Calculated properties

Co3Si in No. 194, Sb(Si) center, 1 out of 6 / DFT-r2SCAN / density of states within about 0.4 eV of the Fermi energy: 1.090 states/eV per atom
Cd6Se5Te in No. 157 / bond-order (force field) / bulk modulus B0: 43 GPa
Hf3Zr2Se6Te4 in No. 156 / rVV10 / density of states within about 0.4 eV of the Fermi energy: 0.260 states/eV per atom
IrTe5(010) surface in No. 12, slab thickness = 8.1 Å / DFT (LDA) / electron work function: 4.89 eV
SrZn2P2(100) surface in No. 139, slab thickness = 11.7 Å / DFT-HSE06 / calculated bandgap: 0.69 eV; vs experimental value: SrZn2P2 (P-3m1): optical gap 1.7 eV (an indirect gap, at an unstated temperature, from a diffuse-reflectance Tauc plot, on a powder)
AuSb in No. 62 / DFT-r2SCAN / density of states within about 0.4 eV of the Fermi energy: 0.344 states/eV per atom
Ti3GaO(110) surface in No. 63, slab thickness = 8.9 Å / DFT-HSE06 / density of states within about 0.2 eV of the Fermi energy: 0.580 states/eV per atom
Sr3YZn4(110) surface in No. 123, slab thickness = 5.3 Å / DFT-PBEsol / calculated bandgap: 0.00 eV
Ca2CdPSb in No. 36 / PET-OMAD-S (machine-learned potential) / bulk modulus B0: 45 GPa
Nb4VGa3(101) surface in No. 140, slab thickness = 6.7 Å / DFT-PBEsol / E_surf: 2.40 J m⁻²
Nb2WSeS5 in No. 8 / GFN1-xTB (tight binding) / density of states within about 0.4 eV of the Fermi energy: 0.679 states/eV per atom
Cd2HgO3(11-20) surface in No. 166, slab thickness = 6.8 Å / HISS+SOC / electron affinity (EA): 3.68 eV